First-principles data

[SevenNet-0 (machine-learned potential)] Cs5RbBr6 (No. 164): shear modulus (Hill average) = 2.98 GPa, Young's modulus (Hill average) = 8.25 GPa, elastic constant C11 = 15.66 GPa, elastic constant C12 = 8.29 GPa, elastic constant C13 = 11.56 GPa, elastic constant C33 = 14.51 GPa
[SevenNet-0 (machine-learned potential)] C3Si (No. 115) (remark: doubtful: it relaxed to a cell whose proportions differ from the given one's by over 8%): shear modulus (Hill average) = 212.1 GPa, Young's modulus (Hill average) = 513.4 GPa, elastic constant C11 = 621.9 GPa, elastic constant C12 = 22.47 GPa, elastic constant C13 = 209.3 GPa, elastic constant C33 = 546.1 GPa
[PBEsol] ReO3-type MoO3 (No. 221): shear modulus (Hill average) = 116.5 GPa, Young's modulus (Hill average) = 298.0 GPa, elastic constant C11 = 575.5 GPa, elastic constant C12 = 48.86 GPa, elastic constant C44 = 62.66 GPa, Poisson's ratio (Hill average) = 0.279
[MACE-MPA-0 (machine-learned potential)] MgCd2MnS4 (Pm): shear modulus (Hill average) = 14.77 GPa, Young's modulus (Hill average) = 40.58 GPa
[PET-OMat-S (machine-learned potential)] ordered Cd1.5Mg0.5CoO3 (No. 157) (remark: not the ground state): shear modulus (Hill average) = 26.57 GPa, Young's modulus (Hill average) = 73.40 GPa, elastic constant C11 = 132.9 GPa, elastic constant C12 = 84.26 GPa, elastic constant C13 = 80.74 GPa, elastic constant C33 = 177.9 GPa
[PET-OMat-S (machine-learned potential)] CsYCd8 (No. 12): shear modulus (Hill average) = 8.28 GPa, Young's modulus (Hill average) = 21.37 GPa
[revPBE] cubic InAs (No. 216): shear modulus (Hill average) = 25.23 GPa, Young's modulus (Hill average) = 63.99 GPa, elastic constant C11 = 68.45 GPa, elastic constant C12 = 34.81 GPa, elastic constant C44 = 33.11 GPa, Poisson's ratio (Hill average) = 0.268; vs observed: shear modulus = 28 GPa, Young's modulus = 76 GPa (polycrystal), C11 = 83.3 GPa, C12 = 45.26 GPa, C44 = 39.6 GPa (single crystal, 298 K, adiabatic), Poisson's ratio = 0.3
[MACE-MPA-0 (machine-learned potential)] Ba2CdHgO4 (Pmn21): shear modulus (Hill average) = 28.81 GPa, Young's modulus (Hill average) = 73.40 GPa, Poisson's ratio (Hill average) = 0.274, longitudinal speed of sound in a polycrystal = 3.538 km/s, transverse speed of sound in a polycrystal = 1.976 km/s, elastic Debye temperature = 248.4 K
[PBE+D3] LiBr (No. 216): shear modulus (Hill average) = 6.56 GPa, Young's modulus (Hill average) = 17.99 GPa, elastic constant C11 = 27.72 GPa, elastic constant C12 = 21.03 GPa, elastic constant C44 = 10.27 GPa; vs observed: LiBr (NaCl structure, Fm-3m): Young's modulus = 37.67 GPa (polycrystal, 298 K, Voigt-Reuss-Hill average of single-crystal constants, from single-crystal elastic constants); LiBr (rock salt, Fm-3m): shear modulus = 14.7 GPa (300 K, Hill average of single-crystal elastic constants, ultrasonic pulse)
[PBEsol] layered perovskite K2MgF4: shear modulus (Hill average) = 27.93 GPa, Young's modulus (Hill average) = 70.84 GPa, elastic constant C11 = 101.3 GPa, elastic constant C12 = 25.64 GPa, elastic constant C13 = 28.04 GPa
[PBEsol] galena (PbS) (Fm-3m), started as R3m: shear modulus (Hill average) = 33.25 GPa, Young's modulus (Hill average) = 84.28 GPa, elastic constant C11 = 149.5 GPa, elastic constant C12 = 15.82 GPa, elastic constant C44 = 19.98 GPa; vs observed: shear modulus = 31.9 GPa (galena, 298 K, isotropic average), Young's modulus = 70.2 GPa (rock salt, ultrasonic sound velocity), C11 = 126.1 GPa (rock salt, 300 K), C12 = 28.9 GPa (galena, 298 K), C44 = 24.8 GPa (galena, single crystal, 298 K)
[rev-vdW-DF2] ordered Ga0.5Al0.5P0.5Sb0.5 (No. 25): shear modulus (Hill average) = 36.43 GPa, Young's modulus (Hill average) = 91.38 GPa, Poisson's ratio (Hill average) = 0.254, Vickers hardness (empirical estimate) = 5.500 GPa, longitudinal speed of sound in a polycrystal = 5.149 km/s